Simulation summary

formula & symmetry & system & functional & remark & result & measured \\
\hline
TiBi2Sb & Cmc21 & - & r2SCAN meta-GGA & - & volumetric mass density 9.598 g/cm3; ⟨d$_{NN}$⟩ 2.981 Å; unit-cell parameter a 4.008 Å; lattice parameter b 10.66 Å; cell length c 9.520 Å; mean Ti-site bond distance (CN = 9) 3.031 Å & - \\
Ga$_3$Al$_2$N$_4$Sb & Cm & (001) plane strained biaxially by +1% & SG4 & - & density of states N(E) averaged over approximately E$_F$ ± 0.2 eV 0.164 states/eV per atom & - \\
Ba2GeTe3 & P-3m1 & - & DFT-LDA & - & Debye temperature Θ$_D$ from the average sound velocity 198.9 K & - \\
FeNi$_4$Cd$_3$ & P4/mmm & - & r2SCAN meta-GGA & - & magnetic moment 0.53 Bohr magnetons per atom & - \\
orpiment (arsenic trisulfide) & P2$_1$/c & - & GW (G0W0@HSE06) & - & calculated minimum vertical band gap 3.304 eV & As2S3 (phase not stated): smallest direct gap = 2.8 eV (single crystal, absorption) \\
MgPb$_3$Sn$_2$Se$_6$ & P3m1 & under uniaxial strain of +1% in the [11$\bar{2}$0] direction & SevenNet-l3i5 (machine-learned potential) & - & E(ε) − E(0) 0.376 meV/atom; longitudinal stress in uniaxial tension (+) or compression (−) 0.433 GPa & - \\
MgVS$_2$ & C2/m & - & DFT (PBEsol) & - & formation energy from the elements -1.08 eV per atom & - \\
CrPt5As & P4/mmm & - & OFR2 & - & density of states N(E) averaged over approximately E$_F$ ± 0.2 eV 0.790 states/eV per atom; DOS spin polarization near E$_F$ 73.15 %; highest spin magnetic moment among all atomic sites 3.129 μ_B & - \\
Ba$_3$ZrTi$_2$O$_9$ & Amm2 & - & PET-OMAD-S (machine-learned potential) & - & cell volume per atom 13.2 Å³ per atom & - \\
CaPbZn$_2$O$_2$S$_2$ & P3m1 & - & vdW-DF3-opt2 & - & harmonic mean of the directional hole effective masses 0.511 mₑ & - \\
RbVCl6 & C2/m & - & HSE06 hybrid DFT & doubtful & CBM effective mass 2.57 mₑ & - \\
SrMg$_2$PbTe$_4$ & P2/m & - & DFT (PBEsol) & - & volumetric mass density 5.876 g/cm3; ⟨d$_{NN}$⟩ 3.040 Å; unit-cell parameter a 7.580 Å; lattice parameter b 4.394 Å; cell length c 7.674 Å; conventional unit cell angle β 109.3 degrees & - \\
In5SbAs4 & I4/mmm & at 2 GPa & DFT (PBEsol) & - & density of states N(E) averaged over approximately E$_F$ ± 0.2 eV 0.529 states/eV per atom & - \\
BaBiO$_3$ (barium bismuthate) & Pm$\bar{3}$m & external pressure of 2 GPa & LAK & - & cell volume per atom 16.9 Å³ per atom & BaBiO3 (C2/m) at ambient pressure: volume = 16.35 Å³/atom (diffraction) \\
Y$_2$Ni$_2$Zn & Immm & shear strain of +2.25% between the [100] and [010] directions & r2SCAN+rVV10 & - & density of states N(E) averaged over approximately E$_F$ ± 0.2 eV 0.619 states/eV per atom; E(ε) − E(0) 1.564 meV/atom; shear stress τ 1.233 GPa & - \\
CdGa$_2$S$_2$Se$_2$ & P1 & - & LC-ωPBE & - & cell volume per atom 23.7 Å³ per atom & - \\
TiP (titanium phosphide) & Fm$\bar{3}$m & - & HSE12s & - & density of states N(E) averaged over approximately E$_F$ ± 0.2 eV 0.480 states/eV per atom; average Fermi velocity 7.328 10⁵ m/s & - \\
RbCdInI4Br2 & C2 & +0.75% biaxial strain in the (001) plane & vdW-DF2 & doubtful: it relaxed to a cell whose proportions differ from the given one's by over 8% & E(ε) − E(0) 0.356 meV/atom; average in-plane stress (σ$_{xx}$ + σ$_{yy}$)/2 (tensile > 0) 0.189 GPa & - \\
Be$_2$SnGeSb$_4$ & I$\bar{4}$ & - & DFT (PBEsol) & - & cell volume per atom 26.3 Å³ per atom & - \\
chalcopyrite silver gallium selenide & I$\bar{4}$2d & shear strain of +1.12% between the [001] and [110] directions & r2SCAN50 & - & E$_{onset}$ (α = 10 μm⁻¹) 4.485 eV; spectral reflectance at 589 nm 16.04 %; refractive index at 589 nm 2.336; imaginary part of the refractive index at 589 nm 0.000; refractive index at 193 nm 2.862; imaginary part of the refractive index at 193 nm 1.078 & unstrained AgGaSe2 (chalcopyrite, I-42d): refractive index = 2.6 (mid-infrared) \\
C$_{10}$H$_6$Cl$_2$CuI$_4$N$_2$ & P$\bar{1}$ & - & HSE06+D3(BJ) & - & magnetic moment 0.04 Bohr magnetons per atom & - \\
ordered Hf$_{0.5}$Zr$_{0.5}$Ni$_2$ & F$\bar{4}$3m & - & DFT (PBEsol) & - & calculated energy band gap 0.00 eV & - \\
ordered Ti$_{0.5}$Hf$_{2.5}$Ta$_2$ & P4/mmm & - & vdW-DF2 & - & density of states N(E) averaged over approximately E$_F$ ± 0.2 eV 1.750 states/eV per atom & - \\
VNiAs & Pnma & uniaxial [100] strain of +3%, laterally clamped & r2SCAN+SOC & - & density of states N(E) averaged over approximately E$_F$ ± 0.4 eV 0.622 states/eV per atom & - \\
ZrSeS4 & P2/m & - & HSE06+D3 & - & calculated minimum vertical band gap 1.648 eV; Voigt–Reuss–Hill shear modulus 19.61 GPa; Young's modulus (Voigt–Reuss–Hill average) 48.19 GPa; ν$_H$ 0.229 & - \\
Ti2BiSb3 & Fmm2 & +1% biaxial strain in the (001) plane & PET-OMAD-S (machine-learned potential) & - & cell volume per atom 22.0 Å³ per atom & - \\
rock-salt CdTe & Fm-3m & - & AM05 & - & density of states N(E) averaged over approximately E$_F$ ± 0.2 eV 0.478 states/eV per atom; average Fermi velocity 5.938 10⁵ m/s & - \\
ScInPo2 & P-3m1 & - & r2SCAN meta-GGA & - & cell volume per atom 33.7 Å³ per atom & - \\
Ru$_2$FeAl & Fm$\bar{3}$m & +1.6% biaxial strain parallel to (110), zero out-of-plane strain & HISS & not the ground state & density of states N(E) averaged over approximately E$_F$ ± 0.2 eV 0.509 states/eV per atom; DOS spin polarization near E$_F$ -7.66 %; highest spin magnetic moment among all atomic sites 3.512 μ_B & - \\
WSeTe & P$\bar{1}$ & P$\bar{1}$-ordered & MACE-MPA-0 (machine-learned potential) & doubtful: it includes the strain energy of another functional's geometry & formation energy from the elements -0.29 eV per atom & - \\
CsRb$_3$Pb$_2$Sb$_4$ & Amm2 & - & TASK & - & calculated energy band gap 0.00 eV & - \\
HfZr$_2$NbSe$_8$ & I4/mmm & - & mBEEF & - & density of states N(E) averaged over approximately E$_F$ ± 0.4 eV 0.575 states/eV per atom & - \\